AM05 run on MnAu (Pm-3m), on the lattice of MnZn finished: electronic density of states near the Fermi level (within about 0.4 eV) = 0.621 states/eV per atom, highest spin moment of any atom = 3.185 μB [measured: unstrained MnAu (CsCl type, tetragonally distorted at room temperature, P4/mmm): ordered moment 4.6 μB (for Mn, extrapolated to 0 K)]
HSE06 hybrid DFT run on ordered In₀.₅Ga₀.₅N (R3m, No. 160) finished: theoretical direct band gap = 1.247 eV [measured: In0.5Ga0.5N (alloy, wurtzite, P63mc): band gap 1.75 eV (film, 295 K, optical absorption)]
LAK run on NbTa₂CN₂ (Amm2, No. 38) finished: electronic density of states near the Fermi level (within about 0.2 eV) = 0.213 states/eV per atom
r2SCAN meta-GGA run on ordered Si₀.₇₅Sn₀.₂₅ (P4̄m2, No. 115), (001)-plane biaxial strain: -1.6% finished: theoretical energy gap = 0.2 eV
PET-OMat-S (machine-learned potential) run on Cu₂Au₂NaP₄ (P3̄m1, No. 164) (remark: without LO-TO splitting) finished: highest optical phonon frequency at Γ = 506 cm^-1
PET-OMat-S (machine-learned potential) run on Zn₄CdYSm₂ (R3̄m, No. 166) finished: polycrystalline shear modulus in the Voigt-Reuss-Hill approximation = 24.85 GPa, modulus of elasticity (Hill average) = 65.22 GPa, elastic constant C11 = 95.06 GPa, elastic constant C12 = 50.13 GPa, elastic constant C13 = 33.01 GPa, elastic constant C33 = 100.1 GPa
SevenNet-l3i5 (machine-learned potential) run on tetragonal AgCs₂F₄ finished: cell volume per atom = 22 Å³ per atom [measured: volume 21.27 Å³/atom (diffraction)]
DFT (PBEsol) run on TaKO₃ (R3̄, No. 148) finished: calculated density = 5.879 g/cm3, nearest-neighbor distance averaged over all atoms = 2.079 Å, a-axis length = 5.438 Å, lattice parameter c = 17.73 Å, average nearest-neighbor distance at the 6-coordinate K site = 2.716 Å [measured: TaKO3 (cubic, Pm-3m): density 7.015 g/cm³ (single crystal)]
DFT (PBE) run on cubic perovskite TaNaO₃, -1.5% [001] uniaxial strain finished: strain-induced change in total energy = 4.087 meV per atom, uniaxial stress (+ tensile, − compressive) = -6.882 GPa
DFT-LDA run on ordered Mg₀.₂₅Zn₀.₇₅O (Cm, No. 8), ordered variant in Cm finished: calculated density = 5.157 g/cm3, nearest-neighbor distance averaged over all atoms = 1.947 Å
HSE06@PBE run on NbTaAgLiO₆ (R3, No. 146), lattice parameters set to NaLiTaNbO₆ values finished: theoretical energy gap = 4.1 eV
GFN1-xTB (tight binding) run on wurtzite GaN, (0001)-plane biaxial strain: -0.75% finished: lowest zone-center optical phonon frequency (negative if imaginary) = 97.53 cm^-1
DFT (PBE) run on MgGeN₂ (R3m, No. 160) finished: cell volume per atom = 12 Å³ per atom
WC run on TiSrO₃ (R3m, No. 160) (remark: doubtful) finished: directional harmonic mean hole mass ⟨1/m_h*⟩⁻¹ = 1.132 m_e
r2SCAN meta-GGA run on Ti₃WSi₄ (Pmm2, No. 25), under 4 GPa pressure finished: electronic density of states near the Fermi level (within about 0.2 eV) = 0.429 states/eV per atom
DFT-LDA run on 2H-AlP finished: theoretical energy gap = 1.8 eV [measured: AlP (sphalerite, F-43m): band gap 2.5 eV (298 K)]